First-principles data

| Crystal | Symmetry | Case | Theory | Remark | Calculated band-gap energy [eV] | lab value |
|---|---|---|---|---|---|---|
| Ta4IrCu3 | Pmmm | ε_[010] = +2.25%, uniaxial | r²SCAN | - | 0.00 | - |
| chalcopyrite MgSiP2 | I-42d | -4.5% uniaxial strain along [110] | QSGW | - | 2.35 | unstrained MgSiP2 (chalcopyrite, I-42d): band gap = 2.03 eV |
| PbSnZnSe3 | P3m1 | - | GLLB-SC | - | 1.47 | - |
| Zn2Ge2PAs3 | C2 | - | HSE06 | - | 1.33 | - |
| SrMg2Ag2 | I4/mmm | using the SrMg2Zn2 cell parameters | HSE06 | - | 0.00 | - |
| Cu2ZnSnS4 | I-4 | -3.6% uniaxial strain along [110], other dimensions held | vdW-DF2 | - | 0.00 | - |
| CN2OTe2 | P212121 | - | HSE06+D3(BJ) | - | 0.92 | - |
| LiLa2O3H | Immm | +1.5% [100]/[010] shear strain | HSE06 | - | 3.18 | - |
| Ti3V2N4 | C2/m | - | PBEsol+DMFT | - | 0.00 | - |
| cubic inverse perovskite Ca3GeO | - | (001) biaxial strain, ε_∥ = +3%, ε_⊥ = 0 | r²SCAN | doubtful: the gap is so narrow that the bands may be crossed or inverted | 0.09 | Ca3GeO (Imma): optical gap = 0.8 eV (from a Tauc plot for a direct gap, at room temperature, by diffuse reflectance, on a pressed powder) |
| Pt2CoRu5Al8 | I4/mmm | biaxially strained by +1% in the (100) plane | GGA-PBEsol | - | 0.00 | - |
| Y3Au4As4 | Immm | - | r²SCAN | - | 0.00 | - |
| YPb3 | Pm-3m | - | HSE06 | - | 0.00 | band gap = 0 eV (L1_2, a metal, no gap) |
| Na6Si2O7 (hexasodium disilicate) | P2/c | biaxially strained by +1% in the (001) plane | DD-r2SCANH | - | 7.44 | - |
| Fe3AlInSi3 | P-1 | biaxially strained by -1% in the (001) plane | GGA-PBEsol | doubtful: the gap is so narrow that the bands may be crossed or inverted | 0.07 | - |
| Ca2ScTaO6 | Fm-3m | - | GW (G0W0 from r2SCAN) | - | 5.24 | - |
| AuGa2PSe2 | I-4m2 | - | MS2 | - | 0.00 | - |
| Ga3AlAs4 | Cm | - | HSE06@PBE | - | 1.37 | Ga0.75Al0.25As (alloy, F-43m): band gap = 1.81 eV (film, 300 K, direct, reflectivity) |
| CaGaAsO | P63mc | +0.75% [0001]/[1-100] shear strain | GGA-PBEsol | - | 1.62 | - |
| K2HgCl4 | C2/m | - | r²SCAN | - | 2.87 | - |
| LuSeO3F | P-1 | (001) biaxial strain, ε_∥ = -1.5%, ε_⊥ = 0 | HSE06 | doubtful | 5.44 | - |
| AlBiO3 | C2/m | - | DD-RSH-CAM | - | 4.39 | - |
| InGaP2 | P3m1 | - | revPBE0 | - | 2.11 | InGaP2 (phase not stated): band gap = 1.8 eV |
| ZrTa4 | Fmmm | - | GGA-PBEsol | - | 0.00 | - |
| NiAuPd3In | P-6m2 | - | optPBE-vdW | - | 0.00 | - |
| NaCu2SbS4 | I-42m | - | SCAN0 | - | 2.17 | - |
| ScB6As7 | R3 | on the lattice of AlB6As7 | HSE06 | - | 1.74 | - |
| Sr4Zn3Ga | Pmm2 | - | rVV10 | - | 0.00 | - |
| Au4CuIn | F-43m | - | PBEsol+SOC | - | 0.00 | - |
| Al2SSe2 | I41md | at 2 GPa | SCAN | - | 2.95 | - |
| Sr3RuFe2O9 | P-3m1 | biaxially strained by +1% in the (11-20) plane | HSE06 | - | 0.00 | - |
| Y2Sc2O | P4/mmm | pressure: 8 GPa | LDA | - | 0.00 | - |